Calculated properties

Formula, Symmetry, Case, Functional, Result, experiment
PbSb, P6/mmm, -, WC, density of electronic states g(E) within roughly 0.2 eV on either side of the Fermi level 0.583 states/eV per atom; Fermi-surface average of vF 12.73 10⁵ m/s, -
rhombohedral InAlPBi, "R3m, rhombohedral", -4.5% biaxial strain in the (0001) plane, PBE, density of electronic states g(E) within roughly 0.2 eV on either side of the Fermi level 0.076 states/eV per atom, -
rhombohedral CoAg2Cu2, "R3m, rhombohedral", +0.5% biaxial strain in the (0001) plane, PBEsol, density of electronic states g(E) within roughly 0.2 eV on either side of the Fermi level 0.623 states/eV per atom; spin polarisation of the electronic states near the Fermi level -52.39 %; maximum atom-resolved spin moment 1.658 Bohr magnetons; average in-plane stress (tensile positive) 1.363 GPa, -
NaCl-type InP, -, -, PBE, density of electronic states g(E) within roughly 0.2 eV on either side of the Fermi level 0.556 states/eV per atom; Fermi-surface average of vF 6.994 10⁵ m/s; G_VRH 36.00 GPa; polycrystalline Young's modulus (Hill) 92.99 GPa; elastic tensor component C11 145.1 GPa; elastic tensor component C12 38.87 GPa, "InP (F-43m): shear modulus 34.3 GPa (isotropic average of measured elastic constants), Young's modulus 89 GPa"
rock-salt VH, "Fm-3m, cubic", -, PBE, density of electronic states g(E) within roughly 0.2 eV on either side of the Fermi level 0.781 states/eV per atom; Fermi-surface average of vF 3.052 10⁵ m/s, -
orthorhombic Fe2CoPtNi4, "Pmmm, orthorhombic", -, PBEsol, density of electronic states g(E) within roughly 0.2 eV on either side of the Fermi level 0.646 states/eV per atom; spin polarisation of the electronic states near the Fermi level -46.62 %; maximum atom-resolved spin moment 2.831 Bohr magnetons, -
hexagonal MoC, "P63/mmc, hexagonal", -, LDA, density of electronic states g(E) within roughly 0.2 eV on either side of the Fermi level 0.373 states/eV per atom; Fermi-surface average of vF 4.290 10⁵ m/s, -
monoclinic PtNi3Ge2Si2, "Pm, monoclinic", -0.75% biaxial strain in the (001) plane, LDA, density of electronic states g(E) within roughly 0.2 eV on either side of the Fermi level 0.319 states/eV per atom, -